formula & space group & functional & result & expt. \\
\hline
Li₂Mg₂O₉W₂ & P3̄c1 & HSE & calculated E_g^dir 5.26 eV & - \\
AgF₆GeK & P312 & HSE & calculated E_g^dir 5.03 eV; calculated E_g (with SOC) 4.88 eV; calculated density 3.52 g/cm3; decomposition energy ΔE_d (compound minus competing phases) 2 meV/atom & - \\
B₂CS & I4̄2d & r²SCAN & calculated E_g^dir 1.64 eV & - \\
half-Heusler NiSbSc & - & HSE & calculated E_g^dir 1.57 eV & - \\
Cs₂HfO₄ & Cmcm & HSE & calculated E_g^dir 4.91 eV; calculated E_g (with SOC) 4.91 eV & - \\
I₃LiY₂ & I4/mmm & r²SCAN & calculated E_g^dir 0.86 eV & - \\
tetragonal iron chromite & - & r²SCAN & calculated E_g^dir 0.49 eV & FeCr2O4 (Fddd): band gap = 2.5 eV (single crystal, 10 K, optical conductivity onset from reflectivity) \\
KScF₄ (potassium tetrafluoroscandate) & Cmcm & r²SCAN & calculated E_g^dir 7.00 eV & - \\